Calculations on a Cu6Pt2Mn(001) slab [C2/m] (11.1 Å thick layer) with r2SCAN+rVV10 (remark: not the ground state; doubtful: it includes the strain energy of another functional's geometry) yield a surface energy of 2.0 J/m².

Calculations on Ni2BaAs2O8 [R-3] with r²SCAN yield a lattice constant a of 4.947 Å and a lattice constant c of 23.72 Å. Measurements on Ni2BaAs2O8 (R-3) find a = 4.94, c = 23.43 Å (rhombohedral honeycomb layered, hexagonal setting).

Calculations on Pt3CoFe4 [I4/mmm] with PBEsol+DMFT yield a largest lasting moment of a d shell in the paramagnet of 2.591 μB and a largest instantaneous moment of a d shell of 2.818 μB.

With GGA-PBEsol, we obtain for InPd6Sb [P-6m2] a density of states within about 0.4 eV of the Fermi level of 0.450 states/eV per atom, a shear modulus (Hill average) of 47.37 GPa, a Young's modulus (Hill average) of 130.5 GPa, an elastic constant C11 of 260.6 GPa, an elastic constant C12 of 138.4 GPa and an elastic constant C13 of 127.8 GPa.

With LDA, we obtain for the (010) surface of Ag2CrGaF8 [Cmmm] (7.6 Å film) a calculated band gap of 1.1 eV.

With r²SCAN, we obtain for a (10-11)-oriented surface of trititanium aluminide (Ti3Al) [P63/mmc] (13.5 Å thick layer) a calculated band gap of 0.0 eV. As measured, bulk Ti3Al (P63/mmc) has a band gap of 0 eV (metallic, no gap).

Calculations on VMg2Br6 [C2/m] with r2SCAN+D3(BJ) yield a volume of 26 Å³ per atom.

Calculations on the (100) surface of NbPtPd4 [Cmmm] (7.8 Å film) with GGA-PBEsol yield a density of states within about 0.2 eV of the Fermi level of 0.706 states/eV per atom.